First-principles data

| crystal | symmetry | system | functional | remark | result | measured |
|---|---|---|---|---|---|---|
| Na2MnGeS4 | I-4 | - | HSE | - | E_form -1.00 eV per atom | - |
| Mg2SeTe | I-42d | at 1.5 GPa | r²SCAN | - | lowest zone-center optical phonon frequency (negative if imaginary) 63.77 cm-1; orientation-averaged phonon thermal conductivity at room temperature 9.763 W m⁻¹ K⁻¹; phonon thermal conductivity perpendicular to the c-axis at room temperature 9.926 W m⁻¹ K⁻¹; lattice thermal conductivity κL along c at room temperature 9.437 W m⁻¹ K⁻¹; lattice thermal conductivity (κxx + κyy + κzz)/3 at room temperature with one isotope per element 10.21 W m⁻¹ K⁻¹ | - |
| CdSnSSe | R-3m | - | r²SCAN | - | ρ 5.965 g/cm³; mean distance to the closest neighbouring atom 2.836 Å; lattice constant a 4.085 Å; cell parameter along the c axis 39.55 Å; avg. NN distance at the Cd site (6 neighbors) 2.814 Å | - |
| H2AlCl5 | P1 | - | rVV10 | - | arithmetic mean of the Voigt and Reuss shear moduli 5.25 GPa; isotropic Young's modulus in the Voigt–Reuss–Hill (VRH) scheme 13.06 GPa; Poisson's ratio νH in the Hill approximation 0.243 | - |
| LiZnBiF6 | P3 | - | optB88-vdW | - | calculated direct band gap 4.981 eV | - |
| Ga2SeS2 | Cm | - | GGA-PBEsol | - | E_form -0.64 eV per atom | - |
| palladium monotelluride (PdTe) | Cmcm | - | HSE | - | calculated band-gap energy 0.00 eV | PdTe (P63/mmc): band gap 0 eV (a metal, no gap) |
| BaSrMg4Ag6 | P6/mmm | +3% biaxial strain in the (10-10) plane | HISS | - | DOS near EF (about ±0.4 eV) 0.392 states/eV per atom | - |
| TiV2C2 | R-3m | - | GGA-PBEsol | - | lowest zone-center optical phonon frequency (negative if imaginary) 164.6 cm-1; phonon-limited in-plane resistivity ρab at room temperature 22.21 μΩ·cm; phonon contribution to the c-axis resistivity at room temperature 26.52 μΩ·cm; electron-phonon coupling parameter 0.187; electron mean free path at room temperature 10.84 nm | - |
| ZnTiO3 | Cmc21 | +3% uniaxial strain along [010], other dimensions held | r2SCAN+D3(BJ) | - | average ε∞ 5.408; directionally averaged long-wavelength refractive index 2.325 | - |
| Mg3CdZn4Se8 | P3m1 | - | PBEsol+D3 | - | hole eff. mass (directional harmonic avg.) 0.423 m_e | - |
| Rh3Al5 | P4mm | - | MS-B86bl | - | DOS near EF (about ±0.2 eV) 0.434 states/eV per atom | - |
| ordered Ge0.25Si0.75 | Cmcm | -2.25% biaxial strain in the (001) plane, other dimensions held | GFN1-xTB (tight binding) | - | E(ε) − E(0) 14.75 meV per atom; average in-plane stress (tensile positive) -4.914 GPa | - |
| V4SiGe3 | R3 | - | GGA-PBEsol | - | longitudinal wave velocity of the polycrystalline aggregate 6.567 km/s; transverse wave speed cT in a polycrystalline solid 3.600 km/s; Debye characteristic temperature from elastic data 499.3 K | - |
| Sr2HfSnO6 | C2/m | - | GGA-PBEsol | - | static k value 23.7 | - |
| GaAl5As6 | Pmm2 | - | GGA-PBEsol | - | atomic volume 22.9 Å³/atom | - |
| GaAl2N3 | I-4m2 | +1.6% uniaxial strain along [100] | PET-OMat-S (machine-learned potential) | - | E(ε) − E(0) 2.602 meV per atom; stress along the uniaxial loading direction (positive for tension) 4.734 GPa | - |
| Mn5Al2 | R-3m | - | r²SCAN | doubtful; without LO-TO splitting | highest phonon wavenumber at q = 0 (without LO–TO splitting) 348 cm-1 | - |
| InGa2Al3P6 | P-4m2 | at 1.5 GPa | PBEsol+D3 | - | atomic volume 20.6 Å³/atom | - |
| VCoGe | P63/mmc | -2.4% biaxial strain in the (0001) plane | rSCAN | doubtful: the average over energy may be far from the value at the Fermi level itself, and can even change the other way | DOS near EF (about ±0.2 eV) 0.941 states/eV per atom | - |
| Cs3RbAu2P2 | Pm | -3% biaxial strain in the (001) plane | GGA-PBEsol | without LO-TO splitting | highest phonon wavenumber at q = 0 (without LO–TO splitting) 311 cm-1 | - |
| ScGa2Al2N5 | R3m | +1% biaxial strain in the (0001) plane | PET-OMat-S (machine-learned potential) | without LO-TO splitting | highest phonon wavenumber at q = 0 (without LO–TO splitting) 751 cm-1 | - |
| NaGaS2 | P-3m1 | on the lattice of NaInS2 | GW (G0W0 from HSE06) | - | calculated direct band gap 3.158 eV | - |
| Pb4SnSe2Te3 | R3m | -4.5% biaxial strain in the (0001) plane | GGA-PBEsol | without LO-TO splitting | highest phonon wavenumber at q = 0 (without LO–TO splitting) 149 cm-1 | - |
| ScAu4Sn | F-43m | - | HSE | - | calculated band-gap energy 0.00 eV | - |
| GaB2P3 | P3m1 | - | LDA | doubtful: it includes the strain energy of another functional's geometry | E_form -0.18 eV per atom | - |
| Y3ZnAlIn | I4/mmm | - | r²SCAN | - | DOS near EF (about ±0.4 eV) 0.519 states/eV per atom; maximum zone-centre vibrational frequency of the computational cell 235.1 cm-1; energy of mixing ΔE_mix (reference states: Y3ZnAl2 and Y3ZnIn2, both in space group P4/mmm) 10.59 meV per atom | - |
| GaAl2BN4 | I-4 | -1% biaxial strain in the (001) plane | AM05 | - | atomic volume 9.3 Å³/atom | - |
| AgPdAl2 | Fm-3m | - | r²SCAN | - | atomic volume 15.0 Å³/atom | - |
| AgMn2InTe4 | I-42m | -0.75% biaxial strain in the (001) plane | HSE | - | total magnetic moment per atom 0.00 Bohr magnetons per atom | - |
| Mg3ZnSi2O8 | Cm | +3% uniaxial strain along [001] | GGA-PBEsol | without LO-TO splitting | highest phonon wavenumber at q = 0 (without LO–TO splitting) 821 cm-1 | - |
| Na2SnH6 | Fm-3m | - | r²SCAN | - | me* 0.33 m_e | - |